Computed values

GeSi3O8 (space group Pmmm), +0.75% shear strain between [001] and [100] / DFT-PBEsol / calculated band gap E$_{g}$: 3.9 eV
cubic caesium magnesium fluoride (space group Pm-3m) / r²SCAN+D3(BJ)-ATM / calculated band gap E$_{g}$: 8.1 eV
Ti (space group P6/mmm), -0.5% uniaxial strain along [11-20] / DFT-PBE / calculated band gap E$_{g}$: 0.0 eV [expt.: unstrained Ti (hexagonal): band gap 0 eV (a metal, no gap)]
orthorhombic W$_{2}$Ti$_{2}$Si$_{3}$Ge (space group Pmm2) / vdW-DF / calculated band gap E$_{g}$: 0.0 eV
zinc-blende AlAs (space group F-43m), +2.25% shear strain between [110] and [001] / GW (G0W0@PBE) / calculated band gap E$_{g}$: 1.9 eV [expt.: unstrained AlAs (F-43m): band gap 2.16 eV (298 K)]
rhombohedral Ti$_{3}$Pb$_{2}$S$_{2}$ (space group R-3m) / SCAN / calculated band gap E$_{g}$: 0.0 eV
monoclinic TaSbO$_{5}$ (space group P2/m) / DFT-PBEsol / calculated band gap E$_{g}$: 0.8 eV
cubic barium zirconium oxide, relaxed from orthorhombic Amm2 / HSE06@PBE / calculated band gap E$_{g}$: 5.0 eV [expt.: band gap 5.0 eV (perovskite, powder, optical spectroscopy)]
trigonal Al$_{2}$PAs (space group P3m1), +3% [0001] uniaxial strain / RPBE / calculated band gap E$_{g}$: 1.3 eV
Sc2CaTiO6 (space group R3) / DFT-HSE06 / calculated band gap E$_{g}$: 5.1 eV
AlAg (space group R-3m) / revPBE / calculated band gap E$_{g}$: 0.0 eV
rhombohedral BaHgF$_{4}$ (space group R-3m), P = 8 GPa / DFT-PBEsol / calculated band gap E$_{g}$: 2.4 eV